Zr2HfS3Se3 (space group R3), -1% [11-20] uniaxial strain; r2SCAN+D3(BJ); volume 23.8 Å^3/atom
ZnTiCl6 (space group R-3); PET-MAD-S 1.6 (machine-learned potential); volume 21.9 Å^3/atom
fcc Ta; CHGNet 0.3.0 (machine-learned potential); volume 18.8 Å^3/atom [experiment: Ta (P-421m): volume = 18.44 Å³/atom (295 K, diffraction)]
CsCl-type GaIr; PET-MAD-S 1.6 (machine-learned potential); volume 13.8 Å^3/atom [experiment: volume = 13.55 Å³/atom (diffraction)]
CaBi2TiO6 (space group R3), at 8 GPa; GGA-PBEsol; volume 12.8 Å^3/atom
GaFeO4 (space group I4_1md), -1.6% equibiaxial strain in (001); GGA-PBEsol; volume 9.2 Å^3/atom
CdK2GeSe4 (space group I-4); r²SCAN; volume 30.8 Å^3/atom
Sn2Ta2SSe7 (space group P3m1); r2SCAN+D3(BJ); volume 23.8 Å^3/atom
In2AuCuPd6 (space group P-1), +1.6% equibiaxial strain in (001); GGA-PBEsol; volume 15.7 Å^3/atom
BiOF (space group R-3m); r2SCAN+D4; volume 15.3 Å^3/atom [experiment: BiOF (P4/nmm): volume = 14.66 Å³/atom (diffraction)]
alpha-PbO2-type SnO2 (space group Pbcn), -3% equibiaxial strain in (100); SOGGA; volume 11.6 Å^3/atom [experiment: unstrained SnO2 (P42/mnm): volume = 11.91 Å³/atom (diffraction)]
RhTi (space group P4/mmm), +3% [001] uniaxial strain; r²SCAN; volume 14.9 Å^3/atom [experiment: unstrained RhTi (P4/mmm): volume = 14.95 Å³/atom (diffraction)]
SnMgCa2BaSiO8 (space group P3); r²SCAN; volume 13.5 Å^3/atom
K2NiF4-type Ca2GeO4; HSE; volume 11.7 Å^3/atom [experiment: Ca2GeO4 (Pnma): volume = 14.46 Å³/atom (295 K, diffraction)]
Ga2MgSSe3 (space group P1), +2% [001] uniaxial strain; HSE; volume 25.1 Å^3/atom
VNiGa (space group P63/mmc); LDA; volume 12.0 Å^3/atom
ScHfNO2 (space group I212121), -1% biaxial strain in the (001) plane; GGA-PBEsol; volume 11.9 Å^3/atom
CoScSiC (space group Pmc2_1); MACE-MPA-0 (machine-learned potential); volume 13.3 Å^3/atom
ordered Hf0.75Zr0.25Se2 (space group Pmmm); GGA-PBEsol (remark: doubtful: it relaxed to a cell whose proportions differ from the given one's by over 8%); volume 22.4 Å^3/atom
BAs (space group P4_2/mnm); GGA-PBEsol; volume 14.4 Å^3/atom [experiment: BAs (F-43m): volume = 13.63 Å³/atom (diffraction)]
InSb (space group P42/mnm); GGA-PBEsol; volume 36.6 Å^3/atom [experiment: InSb (F-43m): volume = 34.12 Å³/atom (diffraction)]
Co3AsO8 (space group R-3m), at 10 GPa; r²SCAN; volume 9.6 Å^3/atom
PdRbCsSi2 (space group P3m1); r²SCAN; volume 43.1 Å^3/atom
In2PdNi (space group Pmm2); GGA-PBEsol; volume 16.1 Å^3/atom